Computed values

InGaAs2 (P3m1), (11-20) surface, 6.2 Å film by r2SCAN meta-GGA → calculated lowest direct bandgap 1.529 eV [measured: bulk Ga0.5In0.5As (alloy, F-43m): band gap = 0.81 eV]
AuAlAsBr(010) surface (#9), film thickness 18.2 Å by DFT (PBEsol) → mean nearest-neighbour distance 2.434 angstrom, film thickness (nucleus to nucleus) 17.75 angstrom, minimum nearest-neighbour distance 2.351 angstrom
YAl₅N₆ (#10) by PET-MAD-S 1.6 (machine-learned potential) → V/N 9.3 Å³/atom
Mg₁₀Al₃In (#8) by r2SCAN meta-GGA → electronic DOS in a window of about ±0.4 eV centered on the Fermi energy 0.348 states/eV per atom
Sr5Si2Se (P4/mmm), neutral Si vacancy, 32-atom cell by AM05 → electronic DOS in a window of about ±0.4 eV centered on the Fermi energy 0.515 states/eV per atom
PbGe₂C(112̄0) surface (#187), film thickness 7.9 Å by DFT (PBE) → mean nearest-neighbour distance 2.126 angstrom, film thickness (nucleus to nucleus) 7.537 angstrom, minimum nearest-neighbour distance 1.908 angstrom
cobalt blue (CoAl₂O₄) by DFT (PBE) (remark: doubtful) → calculated largest spacing between adjacent energy levels near the Fermi level 0.937 eV [measured: CoAl2O4 (Fd-3m): band gap = 3.9 eV (powder, nanostructure, diffuse reflectance)]
HfZr₂N₃ (#139), neutral H in an interstitial position, periodic cell with 30 atoms by r2SCAN meta-GGA → electronic DOS in a window of about ±0.4 eV centered on the Fermi energy 0.287 states/eV per atom
Fe₃Pd (#65) by DFT (PBE) → V/N 12.9 Å³/atom [measured: Fe3Pd (Pm-3m): volume = 13.91 Å³/atom (diffraction)]
ZrTaC2 (P4/mmm), Mn substituting for Ta, 1 in 8 by DFT (PBE) → electronic DOS in a window of about ±0.4 eV centered on the Fermi energy 0.303 states/eV per atom, spin polarization near E_F 10.07 %, total spin moment m_s of the cell 2.77 μB, largest local spin magnetic moment μ_spin 3.017 μB
germanium monophosphide (#12), 2D sheet, 1 ML by SevenNet-l3i5+D3(BJ) (machine-learned potential) → cleavage energy E_cl 0.55 J m-2
SnSi₂ (#139) by r2SCAN meta-GGA → electronic DOS in a window of about ±0.4 eV centered on the Fermi energy 0.410 states/eV per atom
Li2TaNbO6 (R3), Zn substituting for Li (site 1 of 2), 1 in 8 by r2SCAN meta-GGA (remark: doubtful) → total spin moment m_s of the cell 0.000 μB, largest local spin magnetic moment μ_spin 0.000 μB
Ta₅NbN₃ (#8) by DFT (PBEsol) (remark: doubtful: it includes the strain energy of another functional's geometry) → ΔH_f -1.07 eV per atom
CSi₅ (#12) by DFT-LDA → average distance between C and its 4 nearest neighbours 2.008 angstrom
In3GaP4 (Amm2) by r2SCAN+D3(BJ) → bulk modulus B_0 76 GPa
Bi₂InSbTe₆ (#8) by PBE+D3(BJ) → a-axis lattice constant 7.494 angstrom, unit-cell edge length b 4.326 angstrom, unit-cell parameter c 19.99 angstrom
Na₅Cl₃Br₂(100) surface (#12), film thickness 13.6 Å by BLYP → ionization potential (IP) 5.91 eV
HfTi₃N₄(110) surface (#123), film thickness 6.5 Å by DFT (PBE) → work function Φ 2.65 eV
TaNbS₄ (#187), neutral Nb-on-Ta antisite defect, periodic cell with 24 atoms by r2SCAN+SOC (remark: doubtful: the cells may differ in a second way, such as a distortion that only some of them made, so their differences needn't come from the stated change) → electronic DOS in a window of about ±0.4 eV centered on the Fermi energy 0.598 states/eV per atom
RbTlO (P4/nmm), N substituting for O, 1 in 8 by PBE0@PBE → calculated largest spacing between adjacent energy levels near the Fermi level 1.976 eV, calculated ε(lowest unoccupied) − ε(highest occupied) 1.976 eV, largest local spin magnetic moment μ_spin 0.261 μB
nickel monosilicide(001) surface (#59), film thickness 14.0 Å by r2SCAN meta-GGA → calculated VBM–CBM gap 0.00 eV [measured: bulk NiSi (Pnma): band gap = 0 eV (metallic, no gap)]
Ti₂PBr (#187) by SevenNet-l3i5 (machine-learned potential) → shear modulus (VRH average) 77.66 GPa, Young's modulus (Voigt–Reuss–Hill average) 172.5 GPa, C11 140.4 GPa, C12 22.24 GPa, C13 36.41 GPa, C33 208.7 GPa
baddeleyite-type titanium(IV) oxide(001) surface, film thickness 7.4 Å by DFT (PBEsol) → EA 4.84 eV [measured: TiO2 (rutile, P42/mnm): electron affinity = 4 eV (single crystal, derived from Au barrier height, assuming effective mass 9 m0, Au Schottky barrier)]
Si₃C (#115), P substitutional on Si (next to 2 C), 8.33% P-doped by DFT (PBEsol) → electronic DOS in a window of about ±0.4 eV centered on the Fermi energy 0.161 states/eV per atom
IrPtNi₂Si₄ (#6), Al substitutional on Ni (site 2 of 2), on 1 of 8 sublattice sites by DFT-LDA → electronic DOS in a window of about ±0.4 eV centered on the Fermi energy 0.302 states/eV per atom
TaSiC₂ (#160) by optB88-vdW → electronic DOS in a window of about ±0.4 eV centered on the Fermi energy 0.345 states/eV per atom
In₅P₃As₂ (#8), Sn substitutional on P (site 1 of 3), 16.7% Sn-doped by DFT (PBE) → calculated ε(lowest unoccupied) − ε(highest occupied) 0.000 eV
WMoIn₂As₂(100) surface (#12), film thickness 9.3 Å by PET-OMat-S (machine-learned potential) → surface energy 0.24 J m-2
PtPd2NiSi4 (Pm) by DFT (PBEsol) → average distance between Si and its 6 nearest neighbours 2.466 angstrom
Ca₂OsH₆ (#225) by DFT (PBEsol) → mean high-frequency relative permittivity 4.755, n_∞ (orientational average) 2.181, birefringence (n_e − n_o) 0.000
Nb₂AsP(010) surface (#7), film thickness 9.6 Å by r2SCAN+D3(BJ)-ATM → surface energy 2.23 J m-2